According to HSE06, tetragonal AlCu (P4/mmm) has a V/N of 13.4 Å^3/atom. In experiments on AlCu (C2/m), the volume is 14.03 Å³/atom (diffraction). At the PET-OMat-S (machine-learned potential) level, rhombohedral ordered Mg<sub>0.5</sub>Zn<sub>0.5</sub>Se (R3m) (at 6 GPa) shows a V/N of 22.9 Å^3/atom. At the r2SCAN level, Sc4Ga3N7 (R3m) shows a V/N of 10.5 Å^3/atom. At the LDA level, chalcopyrite silver indium disulfide (I-42d) shows a V/N of 23.3 Å^3/atom. As measured, it has a volume of 24.16 Å³/atom (diffraction).